First-principles data

fluorite-type barium chloride, under uniaxial strain of +1.5% in the [001] direction, other dimensions fixed by HSE06@PBE → calculated band gap 6.7 eV
MgSnTe2 (magnesium tin telluride) in P4/mmm by MACE-MPA-0 (machine-learned potential) → volume 30 Å3/atom
Ge3Si in Cm by PBE+rVV10L → calculated band gap 0.3 eV
C15 NbCr2 in Fd-3m, +2.4% biaxial strain in the (001) plane by LDA → N(E) within ~0.2 eV of EF 1.071 states/eV per atom
In3B3P5As in P3m1, under uniaxial strain of +1% in the [0001] direction by PBE → mean transverse normal strain -0.243 %
Li2TaNbO6 (lithium tantalum niobium oxide) in R-3, -2.4% isotropic strain within the (0001) plane by PBE → calculated band gap 2.9 eV
SiGe in C2/c by GFN1-xTB (tight binding) → volume 23 Å3/atom
Ca2ZrTiO6 (calcium zirconium titanium oxide) in Fm-3m by vdW-DF → formation energy per atom -3.4 eV/atom
InGaN2 (indium gallium nitride) in P3m1 by HSE06@PBE → calculated band gap 1.2 eV; vs experiment: In0.5Ga0.5N (alloy, wurtzite, P63mc): band gap 1.75 eV (film, 295 K, optical absorption)
Zr10Pb7 intermetallic in P-31m by PBE → N(E) within ~0.4 eV of EF 0.678 states/eV per atom
AgAl3 intermetallic in P4/mmm by PBEsol → volume 16 Å3/atom
CdZnSSe in P3m1 by PBE+D3(BJ) (remark: doubtful: it includes the strain energy of another functional's geometry) → formation energy per atom -0.6 eV/atom
ZrTi3Si3Ge in Pm, -0.8% isotropic strain within the (001) plane by PBE → N(E) within ~0.2 eV of EF 0.310 states/eV per atom, E_strained − E_unstrained 1.660 meV per atom, mean in-plane stress (negative in compression) -2.050 GPa
Sc5Ga2N7 (scandium gallium nitride) in C2/m by PET-OMAD-S (machine-learned potential) → formation energy per atom -1.5 eV/atom
Pb3C2Ge in P3m1, at p = 3 GPa by WC → N(E) within ~0.4 eV of EF 0.243 states/eV per atom
Zr2SSe3, two-dimensional (2D) nanosheet by GFN1-xTB (tight binding) → hole effective mass (harmonic mean over directions) 2.943 m0
Ge9Si in R3m by Tersoff (force field) → GH 57.81 GPa, Young's modulus E in the Hill approximation 139.0 GPa, elastic tensor component C11 160.6 GPa, elastic tensor component C12 40.04 GPa, elastic tensor component C13 32.91 GPa, elastic tensor component C33 167.3 GPa
Mg5S3Se2 in R3m by PBE → mass per unit volume 2.544 g/cm3, mean nearest-neighbour distance 2.488 Å, a-axis length 4.116 Å, lattice parameter c 50.13 Å, mean bond length between the Mg site and its 4 nearest neighbours 2.517 Å
calcium pyrotantalate (Ca2Ta2O7) in Fd-3m by PBE → calculated band gap 2.3 eV
lithium hexafluoromanganate(IV) (Li2MnF6) in P-31m by r2SCAN → maximum spin magnetic moment on a single atom 2.766 Bohr magnetons
MgZnO2 (magnesium zinc oxide) in C2/m, +3% biaxial strain parallel to (001), zero out-of-plane strain by PBEsol → calculated minimum direct band gap 1.945 eV; vs experiment: MgZnO2 (alloy, P63mc): band gap 4.5 eV (film)
Ta3PbS6 (tantalum lead sulfide) in P63/mcm by r2SCAN+rVV10 → calculated band gap 0.0 eV; vs experiment: band gap 0 eV (a metal, no gap)
AuAl intermetallic in Fd-3m, at the lattice parameters of LiAl by revPBE → calculated band gap 0.0 eV; vs experiment: unstrained AuAl (phase not stated): band gap 0 eV (metallic, no gap)
cubic CsSnI3 in Pm-3m by PBE0 → calculated minimum direct band gap 1.383 eV
MoTiS2Se2 in P3m1 by rev-vdW-DF2 (remark: doubtful: it includes the strain energy of another functional's geometry) → formation energy per atom -1.0 eV/atom
manganese telluride (MnTe) in P63/mmc, at p = 1 GPa by vdW-DF → magnetic moment 0.0 μB/atom
rock-salt LaN in Fm-3m by PBEsol → GH 69.24 GPa, Young's modulus E in the Hill approximation 176.3 GPa, elastic tensor component C11 220.2 GPa, elastic tensor component C12 84.23 GPa, elastic tensor component C44 70.08 GPa, VRH Poisson's ratio 0.273
half-Heusler NiFeSb by LDA (remark: not the ground state) → N(E) within ~0.2 eV of EF 1.788 states/eV per atom, average Fermi velocity 1.772 10⁵ m/s, spin polarization around the Fermi energy -78.95 %, maximum spin magnetic moment on a single atom 3.038 Bohr magnetons
PbVN2 (lead vanadium nitride) in R-3m, at p = 12 GPa by LAK → N(E) within ~0.2 eV of EF 0.343 states/eV per atom, average Fermi velocity 4.400 10⁵ m/s
Ag3AsO3 in R3c by SevenNet-0 (machine-learned potential) → incompressibility 65 GPa
SrHfO3 in Pm-3m, at 20 GPa by r2SCAN (remark: doubtful) → a-axis length 3.982 Å, mean nearest-neighbour distance 2.156 Å, mean bond length between the Hf site and its 6 nearest neighbours 1.991 Å; vs experiment: SrHfO3 (perovskite, Pm-3m) at ambient pressure: a = 4.08 Å (cubic perovskite cell)
silicon carbide (SiC) in Cm by PBEsol → volume 11 Å3/atom; vs experiment: SiC (27-layer polytype, R3m): volume 10.34 Å³/atom (diffraction)